crystal & symmetry & system & theory & remark & magnetization M [μ_B/atom] & expt. \\
\hline
Hf2CoNi3Si4 & C222 & +1.5% biaxial strain in the (001) plane & RPBE & - & 0.09 & - \\
CoAg2Cu & Ama2 & -2% uniaxial strain along [010] & DFT (PBE) & - & 0.37 & - \\
Pt$_2$CoNi & Cmmm, orthorhombic & +2% biaxial strain in the (010) plane & DFT (PBEsol) & - & 0.86 & - \\
GaPdGd & Pbcm, orthorhombic & - & PBE+U & - & 2.45 & - \\
CoMnTl$_2$Br$_6$ & P$\bar{3}$m1, trigonal & +0.75% biaxial strain in the (0001) plane & DFT (PBEsol) & - & 0.79 & - \\
CrNaSe$_2$ & R$\bar{3}$m, rhombohedral & +3% shear strain between [0001] and [1-100] & PW91 & - & 0.75 & unstrained CrNaSe2 (R-3m): saturation moment per atom 0.75 μB (single crystal, in a saturating field, 2 K, SQUID magnetometry) \\
PdPt$_3$Fe$_4$ & Cmmm, orthorhombic & -0.5% biaxial strain in the (010) plane & DFT (PBE) & - & 1.64 & - \\
Al$_2$Co$_9$Pt & P$\bar{3}$m1, trigonal & at 2.5 GPa & DFT (PBEsol) & - & 1.08 & - \\
BiMn$_2$CuTe$_4$ & Cm, monoclinic & +4.5% biaxial strain in the (010) plane & DFT (LDA) & - & 1.22 & - \\
CsMnI3 & P63/mmc & - & DFT (PBEsol) & - & 0.00 & - \\
NiCu$_2$Se$_3$ & P$\bar{6}$m2, hexagonal & at 1.5 GPa & DFT (PBEsol) & doubtful: the smearing may have much effect on the result & 0.00 & - \\
Au$_2$Mn & I4/mmm, tetragonal & +2.4% biaxial strain in the (001) plane, other dimensions held & DFT (PBEsol) & - & 1.35 & unstrained Au2Mn (tetragonal, I4/mmm): saturation moment per atom 1.13 μB (in a saturating field, field-induced ferromagnetic state, fields up to 300 kOe, pulsed-field magnetization) \\
FePb2TaO6 & C2/m & - & DFT (PBEsol) & - & 0.50 & - \\
FeKRbO$_2$ & P2$_1$2$_1$2$_1$, orthorhombic & - & PBE+U & - & 0.00 & - \\
MnZn5O6 & Cm & - & PBEsol+U & not the ground state & 0.42 & - \\
Ni$_2$Co$_5$SiGe$_3$ & P$\bar{6}$m2, hexagonal & at 6 GPa & DFT (PBE) & - & 0.20 & - \\
Ni$_2$CoFe$_2$ & I4mm, tetragonal & -2.4% uniaxial strain along [001] & DFT (PBEsol) & - & 1.51 & - \\
NiO & R$\bar{3}$m, rhombohedral & +2.4% uniaxial strain along [0001] & DFT (LDA) & - & 0.00 & - \\
HfV & P-6m2 & at 10 GPa & LDA (VWN) & - & 0.37 & - \\
PtVTe$_4$ & P2/m, monoclinic & +3% biaxial strain in the (100) plane & r2SCAN+rVV10 & - & 0.32 & - \\
Cr$_2$Co$_2$BaO$_8$ & R$\bar{3}$, rhombohedral & - & DFT (r2SCAN) & - & 0.31 & - \\
La3V4Ir4 & I-43m & - & DFT (PBE) & - & 0.00 & - \\
Co2Ru2GeSi3 & Pm & - & DFT (PBEsol) & - & 0.13 & - \\
MnCoLuO$_4$ & R3m, rhombohedral & -4.5% biaxial strain in the (0001) plane, other dimensions held & DFT (PBE) & - & 0.94 & - \\
SbVSe$_4$ & - & 2D form, -0.8% uniaxial strain in its plane, at right angles to a shortest lattice vector & DFT (PBE) & - & 0.13 & - \\
Ag$_{10}$MnBa$_3$ & Immm, orthorhombic & - & DFT (PBE) & - & 0.00 & - \\
Cr$_3$VC$_4$ & Pmmm, orthorhombic & - & DFT (PBE) & - & 0.39 & - \\
MnBi2P2I2 & R-3m & -1.5% biaxial strain in the (0001) plane, other dimensions held & DFT (LDA) & - & 0.64 & - \\
CrTi2HfN4 & P2/m & +1.6% biaxial strain in the (001) plane, other dimensions held & DFT (LDA) & - & 0.13 & - \\
LaFe4Sb12 & Im-3 & - & DFT (PBE) & - & 0.06 & - \\
Ga$_2$Co$_{15}$Gd$_2$ & R$\bar{3}$m, rhombohedral & - & PBE+U & - & 0.35 & - \\
FePd$_2$AuGe$_2$ & Pnma, orthorhombic & - & DFT (PBE) & - & 0.00 & - \\